DFT results

formula	symmetry	theory	result	experiment
AgF3	P6122	r2SCANh	calculated smallest valence-to-conduction band separation at the same k-point 2.10 eV; theoretical density 4.81 g/cm3	-
As3Cd3Na2Rb	P63/mcm	HSE06	calculated band gap 0.4 eV	-
NaNbS2	P63/mmc	r2SCAN+rVV10	calculated band gap 0.8 eV	-
Au2InLaSi	I4mm	r2SCAN	magnetic moment per atom 0.0 μB/atom	-
As2PaZr	P4/nmm	r2SCAN	E_form -1.2 eV atom⁻¹	-
KN3Zr2	I4/mmm	PBE	E_form -1.3 eV atom⁻¹	-
CoF6MgMn	C2/m	r2SCAN+U	largest site-resolved magnetic moment 4.25 μB; magnetization 0.54 T; energy by which FM order is favored over the best competing order -9 meV per magnetic atom	-
Li2Cu(CN)3	P3m1	r2SCAN, of the electrons alone	refractive index n 1.867; optical birefringence 0.042	-
praseodymium sesquioxide	C2/c	r2SCAN	volume 17 Å3/atom	Pr2O3 (P321): volume 15.40 Å³/atom (diffraction)
Ac2MgSe4	Pnma	HSE06	calculated band gap 3.5 eV	-
Os2SiTi	Fm-3m	PBE	magnetic moment per atom 0.0 μB/atom	-
Na2CaTiO4	P21/m	r2SCAN+U	volume 16 Å3/atom	-